Computed values

Crystal	Space group	Method	Remark	Computed bandgap [eV]	lab value
KY₃Hf₄Sb₂Te₂O₂₄	P3̄, no. 147	DFT-HSE06	-	5.06	-
NdZnAsO	P6₃mc, no. 186	DFT-HSE06	4f levels left out	1.80	NdZnAsO (P4/nmm): band gap = 1.9 eV (optical)
Na₃Ga(HPO₄)(PO₄)(OH)	C2/m, no. 12	DFT-HSE06	-	6.09	-
VIr₂N	R3m, no. 160	DFT-r2SCAN	-	0.00	-